First-principles data

crystal  symmetry  system  theory  remark  result  lab value
monoclinic Ru2GeSi  P2_1, No. 4  -  PET-OMat-S (machine-learned potential)  -  Hill shear modulus 78.45 GPa; VRH Young's modulus 205.4 GPa; polycrystalline Poisson's ratio ν (Hill average) 0.309; longitudinal sound velocity v_l (polycrystalline) 5.611 km/s; transverse sound velocity v_t of the polycrystalline aggregate 2.951 km/s; elastic-constant Debye temperature T_D 408.1 K  -
trigonal Al3PAs2  P3m1, No. 156  -  DFT (LDA)  -  effective mass of electrons 0.32 m_0  -
orthorhombic manganese metal (Mn)  Fmmm, No. 69  -  DFT-PBE  -  DOS near E_F (about ±0.4 eV) 1.630 states/eV per atom; maximum local spin moment 1.449 μ_B  Mn (I-43m): ordered moment = 1.7 μB (for Mn)
hexagonal WSeTe  P-6m2, No. 187  (0001)-plane biaxial strain: +1%, cell clamped out of plane  rev-vdW-DF2  without LO-TO splitting  top zone-centre optical mode 283 cm⁻¹  -
cubic calcium hydride (CaH2)  Fm-3m, No. 225  P = 1.5 GPa  vdW-DF-C09  -  lowest Γ-point phonon frequency excluding acoustic modes (imaginary reported as negative) 711.8 cm⁻¹  -
PtS  P42/mmc  +1.5% biaxial strain in the (100) plane  rev-vdW-DF2  -  energy relative to the unstrained structure 7.424 meV/atom; average of the two in-plane principal stresses (tension taken as positive) 4.129 GPa  -
3R-copper indium oxide  -  -  WC  doubtful: the gap is so narrow that the bands may be inverted  effective mass of electrons 0.46 m_0  -
elpasolite Cs2LiLaCl6  Fm-3m  at 2 GPa  DFT-PBE  -  mean atomic volume 29.2 Å³ per atom  -
trigonal Re4S2SeTe5  P3m1, No. 156  -  DFT (LDA)  -  DOS near E_F (about ±0.4 eV) 0.778 states/eV per atom  -
orthorhombic GaB3N2P2  Pmm2, No. 25  P = 2 GPa  GLLB-SC  -  effective mass of electrons 0.48 m_0  -
ScBiAl2O6  R3  +1% biaxial strain in the (0001) plane  DFT-PBE  -  hole effective mass (harmonic mean over directions) 1.780 m_0; energy relative to the unstrained structure 2.510 meV/atom; average of the two in-plane principal stresses (tension taken as positive) 4.045 GPa  -
rhombohedral Co-Ni compound CoNi3  R-3m, No. 166  biaxial ε_∥ = +1.5%, (0001) plane  DFT-PBEsol  -  net spin moment 0.88 μ_B/atom  unstrained CoNi3 (alloy, Fm-3m): saturation moment per atom = 0.9625 μB (magnetic induction)
tetragonal lanthanum titanium gallium oxide (La2TiGaO6)  P4/mmm, No. 123  -  revPBE  -  DOS near E_F (about ±0.2 eV) 0.425 states/eV per atom  -
zinc-blende cadmium telluride  -  -  DFT-PBE  -  formation enthalpy -0.46 eV/atom  formation enthalpy = -100.7 kJ/mol (298.15 K, calorimetry)
WO3  Pm-3m  -3% biaxial strain in the (110) plane, other dimensions held  DFT-PBEsol  without LO-TO splitting  top zone-centre optical mode 745 cm⁻¹  -
tetragonal vanadium palladium germanide (VPdGe)  P4/nmm, No. 129  -  PET-OMAD-S (machine-learned potential)  without LO-TO splitting  top zone-centre optical mode 292 cm⁻¹  -